DFT results

formula & space group & system & theory & remark & result & experiment \\
\hline
CuLaSe₃Sr & Pnma & - & r²SCAN & - & elongation of the equilibrium crystal habit 1.16; flatness of the Wulff polyhedron 1.02; Wulff area ratio A_{hkl}/A_total for the dominant form 44 %; weighted surface energy of the Wulff shape 0.477 J/m²; nanoparticle formation energy (size 5 nm) -1.719 eV per atom; equilibrium morphology sphericity 0.88 & - \\
Ag2ZnIn2S5 & Cm & interstitial P & the study of a defect (r²SCAN, against HSE06's band edges) & - & E_form (mid-gap Fermi level, growth conditions favoring the defect) 2.08 eV; interstitial formation energy at mid-gap (elemental reference) 2.03 eV & - \\
Cu2GaAlTe4 & I-4 & - & r²SCAN+rVV10 & - & mass density 5.64 g/cm3; formation energy ΔEcp relative to the most competing phases 1 meV per atom; E_coh per atom 3.47 eV per atom & - \\
K2C2 & I41/acd & (102) surface & r²SCAN & - & surface energy σ 0.29 J/m² & - \\
Ac₃N₂ & R3̄m & - & r²SCAN & - & net spin moment 0.00 μB/atom & - \\
Bi₃Sc₄Te & Cmmm & Ne interstitial defect (Neᵢ) & r²SCAN+rVV10 & - & Eb of one added Ne atom -2.88 eV; volume change on inserting one Ne atom 20.5 Å^3; ΔM_tot of the cell on adding one Ne atom 0.00 Bohr magnetons & - \\
Br₆Cs₂RbY & Fm3̄m & - & an estimate of Ce³⁺'s light (r²SCAN+U ΔSCF and a learned potential's force constants) & - & estimated Stokes shift for trivalent cerium 0.10 eV; estimated PL linewidth of each Ce(III) doublet component at T = 300 K 119 meV & - \\
TiZn₂Zr & P4/mmm & - & r²SCAN & - & mass density 6.69 g/cm3; formation energy ΔEcp relative to the most competing phases 19 meV per atom; E_coh per atom 3.60 eV per atom; N(EF) 0.18 per eV per atom & - \\
wurtzite-stannite CdCu₂GeS₄ & Pmn2₁ & - & derived from a search for surface states (r²SCAN) & - & fraction of the bulk semilocal band gap retained at the surface 100 % & - \\
NaYbS2 & R-3m & - & r²SCAN+rVV10 & - & mean atomic volume 21.6 Å3/atom & volume = 21.68 Å³/atom (293 K, diffraction) \\
Ag₂Pm₃ & P4/mmm & - & r²SCAN & - & modulus of elasticity in shear 22 GPa; modulus of elasticity 59 GPa & - \\
BCa₃O₃Sb & P6₃/mmc & Li interstitial defect (Liᵢ) & the study of a defect (r²SCAN, against HSE06's band edges) & - & E_form (mid-gap Fermi level, growth conditions favoring the defect) 1.09 eV; interstitial formation energy at mid-gap (elemental reference) 0.45 eV & - \\
In₂S₈Zn₅ & I4̄m2 & - & the study of doping limits (r²SCAN, against HSE06's band edges) & - & n-type doping limit below the conduction band minimum 0.31 eV; VBM-referenced Fermi energy at the hole-doping limit 1.02 eV & - \\
O₆Se₂SrZn & P2₁/c & - & G0W0 from r²SCAN (with r²SCAN's spin-orbit coupling added) & - & calculated smallest direct gap from G0W0 with spin-orbit coupling 7.19 eV; calculated difference between the direct and fundamental band gaps (G0W0+SOC) 0.02 eV & - \\
WB4 & P63/mmc & - & r²SCAN+rVV10 & metallic, and in good metals electrons carry most of the heat & electronic thermal conductivity at 300 K from the Wiedemann–Franz law (r2SCAN) 56.00 W/(m K); Debye average elastic wave velocity (vm) 5.50 km/s; maximum speed of sound in any direction 10.58 km/s; lowest elastic wave velocity along any direction 4.41 km/s; characteristic acoustic impedance of the polycrystalline material 75.3 MRayl; Cahill minimum thermal conductivity κ_min at 300 K 1.72 W/(m K) & - \\
MnPt₂Sc (110) surface & I4/mmm & sites: 1 & RPA, on RPBE's structures & - & H adsorption energy (RPA) -0.32 eV & - \\
AgCd2GaS4 & Pmn21 & - & r²SCAN+rVV10 & - & mass density 4.76 g/cm3; formation energy ΔEcp relative to the most competing phases 0 meV per atom; E_coh per atom 3.35 eV per atom & density = 4.726 g/cm³ (orthorhombic, X-ray density) \\
UCo2Si2 & C2/m & - & r²SCAN & - & formation energy per atom -0.56 eV per atom & - \\
AsInS & P2₁/m & - & r²SCAN+rVV10 & - & formation energy per atom -0.46 eV per atom & - \\
F₈Rb₂Zn₃ & R3̄m & - & r²SCAN+rVV10 & - & incompressibility 49 GPa & - \\
Zr3SiN & Cmcm & - & r²SCAN & - & incompressibility 170 GPa & - \\
WO2ClF & Cc & - & r²SCAN+D4 & - & mean atomic volume 17.5 Å3/atom & - \\
CaO₄V₂ & P2₁/c & - & r²SCAN+U & - & modulus of elasticity in shear 101 GPa; modulus of elasticity 257 GPa & - \\
InY & P4/mmm & NSP calculation & r²SCAN & - & mean atomic volume 26.4 Å3/atom & InY (Pm-3m): volume = 27.65 Å³/atom (diffraction) \\